Q: What does HSE03 give for WC-type NTa (-3.6% (101̄0) biaxial strain)?
A: The volume is 10.1 Å³ per atom.
Experiment gives unstrained NTa (P-6m2) a volume of 10.78 Å³/atom (diffraction).

Q: What does HSE give for Ti10TaNb in C2/m (+1.2% biaxial strain in the (001) plane)?
A: The volume is 17.6 Å³ per atom.

Q: What does HSE06+D3 give for orthorhombic CO₂ in #62?
A: The volume is 15.3 Å³ per atom.
In experiments on CO2 (Pa-3), the volume is 14.82 Å³/atom (150 K, diffraction).

Q: What does PET-OMAD-S (machine-learned potential) give for trigonal ordered Hg₀.₂₅Cd₀.₇₅S₀.₈₇₅Se₀.₁₂₅ in #156 (+2% (112̄0) biaxial strain)?
A: The volume is 25.7 Å³ per atom.

Q: What does r2SCAN+rVV10 give for monoclinic Ni₃RhRu₄ in #10?
A: The volume is 12.5 Å³ per atom.

Task: estimate the r²SCAN result for cubic O₆ScSn₂Ta in #225.
Answer: volume 13.4 Å³ per atom

Q: What does GGA-PBEsol give for CoNiCu4Al4 in Cm?
A: The volume is 12.9 Å³ per atom.

Task: estimate the SevenNet-0 (machine-learned potential) result for monoclinic ordered In₀.₁₂₅Ga₀.₆₂₅Al₀.₂₅As in #5 (under 4.5 GPa pressure).
Answer: volume 22.8 Å³ per atom